[PBEsol+U] rock-salt PbTe (Fm-3m), Gd substituting for Pb, 1 in 16: calculated maximum gap around the Fermi energy = 0.760 eV, calculated occupied-unoccupied gap = 0.000 eV [lab value: undoped PbTe (rock salt, Fm-3m): band gap 0.31 eV (300 K)]
[HSE06] As2 Ge1 Mg1 (I4̄2d, tetragonal), molybdenum on the magnesium site (Mo_{Mg}), 1 in 8 (remark: doubtful): calculated maximum gap around the Fermi energy = 0.853 eV
[DSH] Ba2BiNbO6 (R3): calculated maximum gap around the Fermi energy = 4.830 eV, calculated occupied-unoccupied gap = 4.830 eV [lab value: Ba2BiNbO6 (double perovskite, R-3): band gap 2.8 eV (film, 300 K, UV-vis-NIR absorption)]
[DSH] H6 Pd1 Rb2 (Fm3̄m, cubic), cesium on the rubidium site (Cs_{Rb}), 1 in 8: calculated maximum gap around the Fermi energy = 6.141 eV, calculated occupied-unoccupied gap = 6.141 eV
[HSE06] Cd2 Hg5 Te7 (I4̄m2, tetragonal), neutral tellurium monovacancy (V_{Te}) (site 2 of 4), 28-atom cell: calculated maximum gap around the Fermi energy = 0.779 eV, calculated occupied-unoccupied gap = 0.779 eV
[HSE06] Ba3 O6 Se1 (R3̄, rhombohedral): calculated maximum gap around the Fermi energy = 4.636 eV, calculated occupied-unoccupied gap = 4.636 eV
[M11] K3 Se1 Ta1 Te3 (R3m, rhombohedral): calculated maximum gap around the Fermi energy = 6.503 eV, calculated occupied-unoccupied gap = 6.503 eV
[mTASK] ScOCl, sheet: calculated maximum gap around the Fermi energy = 5.982 eV, calculated occupied-unoccupied gap = 5.982 eV
[r²SCAN] Bi2 O2 Sr5 (P4/mmm, tetragonal), sulfur on the oxygen site (S_{O}), 1 in 8: calculated maximum gap around the Fermi energy = 1.100 eV, calculated occupied-unoccupied gap = 1.100 eV
[HSE06] Cs1 F3 Na2 (Immm, orthorhombic): calculated maximum gap around the Fermi energy = 7.658 eV, calculated occupied-unoccupied gap = 7.658 eV
[r²SCAN] Ca1 O4 W1 (I4₁/amd, tetragonal), fluorine on the oxygen site (F_{O}), 1 in 24: calculated maximum gap around the Fermi energy = 3.155 eV, calculated occupied-unoccupied gap = 1.444 eV
[r²SCAN] Ge2 Hf1 N8 Si3 (C2/m, monoclinic), indium on the silicon site (In_{Si}) (6-fold site), 1 in 6 (remark: doubtful): calculated maximum gap around the Fermi energy = 1.548 eV